As measured, Ba2 Bi1 Nb1 O6 (double perovskite, R-3) has a band gap of 2.8 eV (film, 300 K, UV-vis-NIR absorption). TASK gives Ba2 Bi1 Nb1 O6 in C2/m, #12 a calculated band gap of 2.81 eV.

PBE0 predicts that In1 N3 Sc2 in P-3m1, #164 (-1.2% equibiaxial strain in (0001)) has a calculated band gap of 2.74 eV.

LAK gives Al2 Pd1 in Fm-3m, #225 (+3.6% equibiaxial strain in (001)) a calculated band gap of 0.00 eV.

GW (G0W0@r2SCAN) gives Pb4 Se3 Sn1 Te2 in R3m, #160 a calculated band gap of 0.66 eV.